[r2SCAN meta-GGA] La2AlWN5 (P-1, #2): mean atomic volume = 15 Å3/atom
[r2SCAN+rVV10] Bi2O3 (P-1, #2), spin polarization neglected: mean atomic volume = 16 Å3/atom; vs experiment: Bi2O3 (P-421c): volume 16.88 Å³/atom (diffraction)
[r2SCAN+rVV10] ScSbF6 (P21, #4): mean atomic volume = 13 Å3/atom
[r2SCAN meta-GGA] Y2Sc4Rh3B6 (P6/mmm, #191): mean atomic volume = 14 Å3/atom